SevenNet-0 (machine-learned potential) gives Sr2HfNbO6 (P4/mmm) (at 9 GPa) an atomic volume of 13.3 Å^3/atom.
DFT-PBE predicts that Lu3Pt2NiBi3 (Imm2) has an atomic volume of 24.2 Å^3/atom.
PBE+D3(BJ) predicts that MoSSe (P-6m2, #187) (-0.75% equibiaxial strain in (0001)) has an atomic volume of 18.2 Å^3/atom.
PET-OMAD-S+D3(BJ) (machine-learned potential) predicts that Cd5Se2Te3 (I-4m2) has an atomic volume of 30.6 Å^3/atom.
DFT-PBE gives CoNiSi4 (P4/mmm) an atomic volume of 13.0 Å^3/atom.
PET-OMat-S (machine-learned potential) predicts that CoCuSn2 (P-3m1) (-2.4% biaxial strain in the (11-20) plane) has an atomic volume of 17.7 Å^3/atom.
PET-OMAD-S (machine-learned potential) gives Sn3Ge4Si5 (P3m1, #156) (-1.5% equibiaxial strain in (0001)) an atomic volume of 23.6 Å^3/atom.
DFT-PBE gives ordered MgSe0.4Te0.6 (R3m, #160) an atomic volume of 31.3 Å^3/atom.
EAM (force field) predicts that TiCu (P-6m2, #187) (at 4.5 GPa) (remark: doubtful: it relaxed to a cell whose proportions differ from the given one's by over 8%) has an atomic volume of 14.4 Å^3/atom. In the lab, TiCu (P4/mmm) at ambient pressure shows a volume of 14.08 Å³/atom (diffraction).
MACE-MPA-0 (machine-learned potential) predicts that SiSn (P63mc) has an atomic volume of 27.4 Å^3/atom.
SevenNet-0 (machine-learned potential) gives MgCo6Ge6 (P6/mmm, #191) an atomic volume of 13.2 Å^3/atom. In the lab, it shows a volume of 13.27 Å³/atom (diffraction).
PBE+D3(BJ) predicts that Ti2CS2 (I4/mmm, #139) (at 4 GPa) has an atomic volume of 15.3 Å^3/atom.
PBE+D3(BJ) predicts that AlB3N4 (Imm2, #44) (at 8 GPa) has an atomic volume of 8.9 Å^3/atom.
DFT-PBE predicts that RuB4 (Pnnm) has an atomic volume of 8.2 Å^3/atom.
DFT-r2SCAN predicts that C40 CrSi2 has an atomic volume of 11.6 Å^3/atom. Measurements on it find a volume of 12.02 Å³/atom (diffraction).
DFT-PBEsol gives Sr2TiMnO6 (P4/mmm, #123) (-1.2% [110] uniaxial strain) (remark: not the ground state) an atomic volume of 11.2 Å^3/atom.
DFT-PBEsol predicts that ZrWO5 (Pm, #6) (-3% equibiaxial strain in (100)) has an atomic volume of 13.0 Å^3/atom.
rev-vdW-DF2 predicts that ordered MoS0.5Te1.5 (P3m1, #156) (-1% equibiaxial strain in (0001)) has an atomic volume of 22.9 Å^3/atom.
rev-vdW-DF2 gives SnGe4STe4 (R3m) (-1.5% biaxial strain in the (11-20) plane) an atomic volume of 26.5 Å^3/atom.
LAK predicts that MoZrN2 (P6_3/mmc, #194) has an atomic volume of 11.3 Å^3/atom.
DFT-PBEsol gives SrHfP2 (R-3m, #166) (at 1 GPa) an atomic volume of 21.6 Å^3/atom.
LAK predicts that half-Heusler TiCoSb (-2.4% [110] uniaxial strain) has an atomic volume of 17.1 Å^3/atom.
PBE+D3(BJ) gives Sn3S4Se2 (Cm, #8) an atomic volume of 23.5 Å^3/atom.
DFT-PBEsol gives ordered Ta0.5Nb0.5P (Pmm2, #25) an atomic volume of 15.5 Å^3/atom.